[PBEsol] Zr2Al3 (space group Fdd2): formation energy from the elements = -0.53 eV atom⁻¹; vs lab value: formation enthalpy = -298 kJ/mol (orthorhombic Al3Zr2 type (oF40), 298 K, solution calorimetry in liquid Al)
[PET-MAD-S 1.6 (machine-learned potential)] IrSb3 (space group Im-3), -0.8% biaxial strain in the (111) plane: E_strain = 1.774 meV atom⁻¹, average of the two in-plane principal stresses (tension taken as positive) = -1.391 GPa
[optB88-vdW] Rb4ClBr3 (space group Pm-3m): mean atomic volume = 39.1 A^3/atom
[r2SCAN] Y2O2S (space group C2/c), on the lattice of Bi2O2S: frequency of the lowest Γ-point optical mode (negative values denote imaginary frequencies) = -26.86 cm-1, mean high-frequency relative permittivity = 4.841, static refractive index n(0) averaged over directions = 2.200; vs lab value: unstrained Y2O2S (P-3m1): refractive index = 2.15
[r2SCAN] Hf₂Na₂O₅ (space group C2/m): lattice parameter along the a axis = 12.62 Å, b lattice parameter = 3.857 Å, c = 6.078 Å, crystal density = 5.432 g/cm³, nearest-neighbor distance averaged over all atoms = 2.014 Å, β angle of the conventional unit cell = 93.71 °
[rev-vdW-DF2] SrRh2As2 (space group I4/mmm), +3.6% uniaxial strain along [001]: frequency of the lowest Γ-point optical mode (negative values denote imaginary frequencies) = 90.91 cm-1
[HISS] AgHgMg₂Zn₂ (space group C2/m), +2.25% biaxial strain in the (001) plane: density of electronic states g(E) within roughly 0.2 eV on either side of the Fermi level = 0.229 states/eV per atom, average of the two in-plane principal stresses (tension taken as positive) = 3.181 GPa
[PBEsol+DMFT] dicobalt nitride (space group Pnnm), +1.6% biaxial strain in the (001) plane: largest lasting magnetic moment of any d shell in the paramagnetic regime = 0.325 μ_B, largest instantaneous d-shell moment m_inst = 1.557 μ_B, m*/m_band = 1.695
[vdW-DF3-opt1] H₂HfSe (space group R3m), -2.25% biaxial strain in the (0001) plane, other dimensions held: calculated energy gap = 0.43 eV
[PBEsol] Pd₂V (space group Immm), -2.4% uniaxial strain along [001], other dimensions held (remark: without LO-TO splitting): ω_max(Γ) = 245 cm-1
[r²SCAN+D3(BJ)] Ti2WMoS2Se6 (space group Pmm2), +2% biaxial strain in the (010) plane, other dimensions held: nearest-neighbor distance averaged over all atoms = 2.504 Å, minimum distance from W to its nearest neighbors = 2.537 Å, distance from W to its farthest first-shell neighbor = 2.548 Å
[HSE06] La₂O₅Te₂Zr₂ (space group I4/mmm), at 6 GPa: lattice parameter along the a axis = 4.066 Å, c = 25.41 Å, crystal density = 6.288 g/cm³, nearest-neighbor distance averaged over all atoms = 2.322 Å